Computed values

* HgZnSSe (space group P3m1): LAK calculated lowest direct bandgap 0.952 eV
* Bi5SbTe9, freestanding sheet: r²SCAN calculated bandgap 1.1 eV
* FeTeS (space group Pmn21): GGA-PBEsol average volume per atom 17 A^3/atom
* ZnCd2Te3 (space group Cmc21, orthorhombic): GGA-PBEsol average volume per atom 32 A^3/atom
* aluminum antimonide, neutral Al on the Sb site (Al_Sb), 32-site supercell: LDA net μ_spin per cell 0.077 Bohr magnetons, maximum site-projected spin moment 0.004 Bohr magnetons
* epsilon-dititanium nitride(001) (space group P42/mnm, tetragonal), film thickness 7.6 Å: r²SCAN surface formation energy 2.9 J/m^2
* InGaP2 (space group Pmn21), (100) surface, 4.0 Å film: PET-OMAD-S (machine-learned potential) surface formation energy 0.6 J/m^2
* In4Ga3P6As (space group Cm), Pb substituting for In (site 3 of 4), 12.5% Pb: GGA-PBEsol lattice parameter a 17.71 angstrom, b-axis lattice constant 4.047 angstrom, cell parameter along the c axis 9.996 angstrom, mean distance between the dopant and its 4 nearest neighbours 2.679 angstrom, lattice volume change on a per-atom basis 1.683 %
* Sn4S5Se3 (space group Cm, monoclinic), neutral missing Se atom (v_Se) (site 2 of 2), pure-element reservoirs, 24-atom supercell: PBE+D3(BJ) formation energy 1.5 eV
* Y2Sc2InN5 (space group I4mm), (110) surface, 4.7 Å film: GGA-PBEsol ionization energy 3.2 eV
* Ga2AlPAs2 (space group Imm2): SCAN calculated lowest direct bandgap 1.236 eV
* Al2In4N5P (space group Cm, monoclinic): r²SCAN+D3(BJ) N(E) within ~0.4 eV of EF 0.054 states/eV per atom
* Ir3Co3Al2 (space group P-6m2): GGA-PBE N(E) within ~0.4 eV of EF 1.275 states/eV per atom, spin polarization near the Fermi level -32.95 %, maximum site-projected spin moment 1.028 Bohr magnetons
* alpha-SnS (space group Pnma): rev-vdW-DF2 lattice parameter a 11.38 angstrom, b-axis lattice constant 4.032 angstrom, cell parameter along the c axis 4.289 angstrom, crystal density 5.088 g/cm³, mean NN distance 2.643 angstrom, mean nearest-neighbour (NN) distance of sulfur for a coordination number of 3 2.684 angstrom [experimental value: a = 11.2, b = 3.987, c = 4.334 Å (diffraction, on the paper's own axes), density 5.08 g/cm³ (orthorhombic)]
* Cd6S3Se2Te (space group Cm, monoclinic), neutral S on the Se site (S_Se) (site 2 of 2), pure-element reservoirs, 36-atom supercell: PET-OMAD-S (machine-learned potential) formation energy -0.1 eV
* Mo2Se2STe, freestanding sheet: LDA E_form -0.7 eV per atom
* AlGa4As4Sb (space group P1, triclinic), neutral H in an interstitial position (H_i), 30-site supercell: GGA-PBEsol maximum change in position of a host atom 0.494 angstrom
* baddeleyite-type TaNO(001), film thickness 5.2 Å: PBE0@PBE electron affinity χ 3.7 eV
* ZnSnBr6, sheet: GGA-PBE lattice parameter a 6.737 angstrom, thickness excluding van der Waals radii 3.059 angstrom
* PtSnSe4 (space group P-3m1, trigonal), Sb replacing Sn (Sb_Sn), site fraction 1/4: vdW-DF-C09 N(E) within ~0.4 eV of EF 0.273 states/eV per atom
* Ge2N2O(110) (space group Cmc21, orthorhombic), film thickness 19.7 Å: HSE06@PBE electron affinity χ 4.1 eV
* ScGa2AlN4 (space group P-42m), Co substituting for Al, 1 in 4: SevenNet-l3i5 (machine-learned potential) ΔE_sub 4.3 eV
* Pt2Ti2GeSi(11-20) (space group R3m, rhombohedral), film thickness 8.3 Å: r²SCANh (remark: doubtful: the step to a band edge, which was taken from another method's bands, may not hold here) calculated lowest direct bandgap 0.556 eV
* zinc-blende GaSb (space group F-43m), (110) surface, 6.5 Å film: GGA-PBEsol surface formation energy 0.6 J/m^2